DFT results

crystal  symmetry  system  theory  remark  result  experiment
cadmium zinc telluride (CdZn4Te5)  I-4m2, No. 119  +1.5% isotropic strain within the (001) plane  bond-order (force field)  -  mean atomic volume 28.9 Å³ per atom  -
hafnium titanium oxide (HfTi3O8)  Cm, No. 8  -2.25% (001) biaxial strain, out-of-plane dimension fixed  GFN1-xTB (tight binding)  doubtful  directionally averaged hole effective mass (harmonic mean) 3.010 m_0  -
Mg2AsI  R3m, No. 160  -1.5% uniaxial strain parallel to [11-20]  MACE-MPA-0 (machine-learned potential)  -  lowest optical-branch frequency at the BZ center (negative for an imaginary mode) 48.83 cm-1  -
YN  P-6m2  -  DFT (PBE)  -  mean atomic volume 14.9 Å³ per atom  YN (Fm-3m): volume 14.65 Å³/atom (diffraction)
c-boron phosphide  -  -  GW (G0W0 from PBE)  -  calculated Eg 1.94 eV  band gap 2.0 eV (300 K)
Ti2NBr  P-6m2  -1% biaxial strain in the (0001) plane  PET-OMat-S (machine-learned potential)  -  lowest optical-branch frequency at the BZ center (negative for an imaginary mode) 177.3 cm-1  -
intermetallic WMo  Ama2, No. 40  -  DFT (PBEsol)  -  average DOS within approximately ±0.2 eV of the Fermi level 0.417 states/eV per atom  -
SnPbS2  P4mm  -  rSCAN  doubtful: it includes the strain energy of another functional's geometry  ΔEf -0.44 eV atom⁻¹  -
TiMoC2  P4/mmm  on the lattice of TiZrC2  PET-OMAD-S (machine-learned potential)  -  shear modulus (VRH average) 109.5 GPa; Young's modulus E in the Hill approximation 270.7 GPa; elastic stiffness c11 325.8 GPa; elastic stiffness c12 73.79 GPa; elastic stiffness c13 102.7 GPa; elastic stiffness c33 325.7 GPa  -
TaSbO5  Cmcm  -  HSE06 hybrid DFT  -  calculated smallest direct gap 2.891 eV  -
RbKCa2F6  Fm-3m  -  MS2  doubtful: it includes the strain energy of another functional's geometry  ΔEf -3.37 eV atom⁻¹  -
intermetallic MnRh6Co  P-6m2, No. 187  uniaxially strained by -3.6% along [1-100], zero transverse strain  MACE-MPA-0 (machine-learned potential)  -  strain energy Es 24.79 meV atom⁻¹; tension-positive uniaxial stress -17.19 GPa  -
gold (Au)  Im-3m, No. 229  -  DFT-LDA  -  mean atomic volume 16.9 Å³ per atom  Au (Fm-3m): volume 16.96 Å³/atom (diffraction)
L11 NiCu  R-3m  -  r2SCAN meta-GGA  -  ΔEf 0.05 eV atom⁻¹  -
BaMoO2S  P4/mmm, No. 123  -  DFT (PBEsol)  -  average DOS within approximately ±0.2 eV of the Fermi level 0.449 states/eV per atom  -
iridium molybdenum oxide (IrMoO5)  Amm2, No. 38  -  PET-OMat-S (machine-learned potential)  -  shear modulus (VRH average) 80.05 GPa; Young's modulus E in the Hill approximation 209.2 GPa  -
ZrTi4N5  Immm  at 3 GPa  DFT (PBEsol)  -  distance from titanium to the furthest atom in its first coordination sphere 2.173 Å; relative volume variation -1.010 %  -
bismuth (Bi)  P63/mmc, No. 194  -  DFT (PBE)  -  average DOS within approximately ±0.2 eV of the Fermi level 0.641 states/eV per atom; Fermi velocity averaged over the Fermi surface 11.11 10⁵ m/s; energy relative to the R-3m phase 140.6 meV atom⁻¹  -
InGa4N3As2  R3m, No. 160  -  AM05  doubtful: it includes the strain energy of another functional's geometry  ΔEf -0.08 eV atom⁻¹  -
CdSiSb2  P3m1, No. 156  -  DFT-LDA  -  ΔEf 0.22 eV atom⁻¹  -
scandium indium gallium oxide (ScInGa2O6)  Cm, No. 8  +2% isotropic strain within the (001) plane  DFT (PBE)  doubtful  directionally averaged hole effective mass (harmonic mean) 4.342 m_0  -
lithium copper indium telluride (LiCuIn2Te4)  I-4, No. 82  +3% (001) biaxial strain, out-of-plane dimension fixed  PET-MAD-S 1.6 (machine-learned potential)  -  strain energy Es 12.26 meV atom⁻¹; mean in-plane stress σ∥ (positive = tensile) 1.948 GPa  -
PtCo2Ni  P3m1  -0.8% uniaxial strain along [1-100]  PW91  -  mean atomic volume 12.4 Å³ per atom  -
wurtzite BeTe  P63mc  -  DFT-LDA  -  bulk modulus B0 65 GPa  BeTe (F-43m): bulk modulus 66.8 GPa